Calculated properties

Compound  Symmetry  Case  Theory  Result  lab value
(001) α-vanadium pentoxide surface  -  -  r2SCAN+rVV10  E_vac − E_CBM (semilocal DFT) 6.84 eV; semilocal IP 8.95 eV  V2O5 (Pmmn): electron affinity = 6.46 eV
yttrium orthoaluminate  P6_3cm  -  r²SCAN  computed energy gap 4.70 eV  -
(20-1) Rb2Ta2MoTeO12 surface  C2  -  r²SCAN  E_surf 0.94 J m-2  -
sodium molybdate  Pnma  -  r²SCAN  electron self-trapping energy 0.97 eV; separation between the self-trapped electron level and the bottom of the conduction band 2.14 eV; depth of the self-trapped electron level on Mo 2.14 eV  -
lanthanum zirconate pyrochlore  -  -  HSE06  computed smallest direct gap 5.60 eV  -
Ca3(AsO4)2  C2/c  (20-1) surface  r²SCAN  E_surf 0.68 J m-2  -
(101) WNiPt surface  P2_1/m  spin polarisation off  r²SCAN  electron work function 4.79 eV  -
La9Ta2PoO21  C2/m  element: H  r2SCANh  mean binding energy of hydrogen atoms in the host's interstices 0.95 eV; relative volume change on filling with hydrogen 0.9 %; incorporated H content x (atoms/f.u.) 0.5; computed band gap after filling with hydrogen 1.24 eV  -
gold(II) sulfate  Pbca  -  derived from HSE06+D3, and from the study of self-trapping (r2SCAN+rVV10, with the carrier's self-interaction removed), with any spin-orbit correction  computed band gap (including any spin-orbit correction) minus the self-trapped hole level depth 2.52 eV  -
La2SnO2  I4/mmm  -  r²SCAN  flatness of the equilibrium crystal habit 1.11; elongation ratio of the Wulff shape 1  -
irarsite (IrAsS)  P2_13  -  HSE06  computed smallest direct gap 2.91 eV; computed E_g^SOC 2.34 eV  -
LiCuSc2Se4  P2_1/m  -  r²SCAN  enthalpy of formation -1.52 eV per atom  -
RbHgF3  Pnma  -  r²SCAN  enthalpy of formation -2.18 eV per atom  -
Zr2Ta4C5  C2/m  dilute Cu solute  r²SCAN  dilute heat of solution of Cu 3.06 eV; ΔH_sol(Cu) at saturation 3.06 eV; change in supercell volume due to one Cu atom 8.3 Å3; enthalpy of solution at saturation relative to that from the pure element 0.00 eV  -
Nb15TcC16  I4mm  -  r²SCAN  enthalpy of formation -0.45 eV per atom  -
niobium disilicide  Fddd  -  r²SCAN  bulk modulus 182 GPa  NbSi2 (P6222): bulk modulus = 191.5 GPa (single crystal, resonant ultrasound spectroscopy)
(10-11) Hf2Hg surface  P6_3/mmc  -  r²SCAN  E_surf 1.45 J m-2  -
copper vanadium telluride  P3m1  -  HSE06  computed energy gap 0.00 eV  -
Rb3Ca2TaO6  C2/m  -  an estimate of Ce³⁺'s light (r2SCAN+U ΔSCF and a learned potential's force constants, scaled to measurement)  estimated Ce³⁺ 5d→4f emission energy 1.84 eV  -
Mg4Hf7N12  C2  -  HSE06  atomic volume 11.7 Å^3/atom  -
Fe22GaB6  Fm-3m  -  r²SCAN  enthalpy of formation -0.12 eV per atom  -
(100) Nb4VS4 surface  I4/m  -  r²SCAN  electron work function 4.09 eV  -
SrMnO3  R-3m  -  r2SCAN+U  total magnetic moment per atom 0.00 μB per atom  -
CsIrPtSiAs  Imm2  (001) surface  PBEsol  E_surf 0.32 J m-2  -
AgAlSiS4  I-4  -  HSE06  enthalpy of formation -0.82 eV per atom  -
Ir4GaB3  Pmmm  spin polarisation off  r²SCAN  enthalpy of formation -0.16 eV per atom  -
KZr5Se6  P-6m2  -  PBEsol  enthalpy of formation -1.43 eV per atom  -
TiB2  C2/m  (001) surface  r²SCAN  E_surf 2.27 J m-2  -
SrCu2SiSe4  I222  -  r2SCANh  total magnetic moment per atom 0.00 μB per atom  -
copper(I) vanadate  I-42m  -  HSE06  computed energy gap 1.80 eV  optical gap = 1.17 eV (roughly, at an unstated temperature, by diffuse reflectance, on a powder)
FeCo4Ni5  Cmmm  -  r²SCAN  enthalpy of formation -0.04 eV per atom  -
W13Mo3S31  R3m  -  r2SCAN+rVV10  total magnetic moment per atom 0.00 μB per atom  -